According to SevenNet-l3i5 (machine-learned potential), Zn<sub>3</sub>BeSe<sub>2</sub>Te<sub>2</sub> (Pmm2) has an average volume per atom of 25 A^3/atom.
At the DFT (PBEsol) level, intermetallic MnPd (P4/mmm) (remark: not the ground state) shows an average volume per atom of 14 A^3/atom. In experiments on it, the volume is 14.84 Å³/atom (diffraction).
According to BEEF-vdW, the cesium rubidium tin oxide CsRbSn<sub>2</sub>O<sub>3</sub> (R-3m) has an average volume per atom of 27 A^3/atom.
According to r²SCAN+rVV10, GaBP<sub>2</sub> (Aem2) has an average volume per atom of 20 A^3/atom.
At the rVV10 level, GeH<sub>3</sub>Cl (Cmc2<sub>1</sub>) (+1% isotropic strain within the (001) plane) shows an average volume per atom of 16 A^3/atom.
At the OFR2 level, L12 Fe3Ga (Pm-3m) (+1% uniaxial strain along [110]) shows an average volume per atom of 12 A^3/atom. In experiments on unstrained Fe3Ga (Pm-3m), the volume is 12.67 Å³/atom (diffraction).
According to HISS, Y2ScZn6Al6 (Fmmm) (-1.2% uniaxial strain along [001]) has an average volume per atom of 18 A^3/atom.
At the DFT (PBEsol) level, intermetallic SrMnBi<sub>2</sub> (I-4m2) (pressure: 1.5 GPa) shows an average volume per atom of 27 A^3/atom. In experiments on SrMnBi2 (I4/mmm) at ambient pressure, the volume is 30.32 Å³/atom (diffraction).
According to r2SCAN meta-GGA, Cd<sub>3</sub>GeTe<sub>4</sub> (Pm-3m) has an average volume per atom of 28 A^3/atom.
According to DFT (PBEsol), the gallium aluminum phosphide GaAlP<sub>2</sub> (Cm) has an average volume per atom of 20 A^3/atom.
According to PET-OMAD-S (machine-learned potential), Cd<sub>2</sub>GeSiN<sub>4</sub> (I-42m) (+3% isotropic strain within the (001) plane) has an average volume per atom of 13 A^3/atom.
According to DFT (PBEsol), the ytterbium tantalum oxide Yb<sub>6</sub>TaO<sub>12</sub> (R-3) has an average volume per atom of 13 A^3/atom.
At the r2SCAN meta-GGA level, intermetallic Au<sub>7</sub>Ni<sub>3</sub> (C2/m) shows an average volume per atom of 15 A^3/atom.
According to MS1, the barium calcium hafnium oxide BaCaHf<sub>2</sub>O<sub>6</sub> (Fm-3m) has an average volume per atom of 14 A^3/atom.
According to DFT (PBEsol), Na2SiMoN4 (I-4) has an average volume per atom of 14 A^3/atom.
At the BLYP level, ZnHgSSe (Cm) shows an average volume per atom of 27 A^3/atom.